DFT-PBEsol gives rhombohedral LaCsS2 (space group No. 166) a calculated energy gap of 2.35 eV.
HSE03 predicts that trigonal TiPbAg2O4 (space group No. 164) (at 4 GPa) has a calculated energy gap of 0.00 eV.
DFT-HSE06 predicts that half-Heusler FeTaSb has a calculated energy gap of 1.60 eV. As measured, it has a band gap of 0.53 eV (room-temperature FTIR reflectance).
PW91 predicts that rutile-type magnesium dihydride has a calculated energy gap of 3.75 eV.
HSE06@PBE predicts that HfSn3S2Se6 (space group P3m1) has a calculated energy gap of 1.16 eV.
HSE06@PBE predicts that cristobalite-type boron orthophosphate has a calculated energy gap of 9.57 eV.
TASK predicts that monoclinic ZnPbS2 (space group No. 8) ((010) plane strained biaxially by -1.5%) has a calculated energy gap of 1.89 eV.
DFT-HSE06 gives defect chalcopyrite zinc indium selenide ((001) plane strained biaxially by +1.5%) a calculated energy gap of 1.94 eV. Measurements on unstrained ZnIn2Se4 (defect chalcopyrite, I-4) find a band gap of 1.82 eV (298 K).
PBE+D3(BJ) predicts that monoclinic TiW3Se5Te3 (space group No. 6) has a calculated energy gap of 0.00 eV.
BLYP predicts that rhombohedral GaAuSeTe (space group No. 160) has a calculated energy gap of 0.00 eV.
DFT (LDA) predicts that rhombohedral Al7Te10 (space group No. 155) ((10-10) plane strained biaxially by +0.5%) (remark: doubtful: the k-points may have missed a band edge, or a crossing of bands) has a calculated energy gap of 1.34 eV.
vdW-DF-C09 gives hexagonal Al5Mo (space group No. 182) (uniaxially strained by -1% along [0001]) a calculated energy gap of 0.00 eV.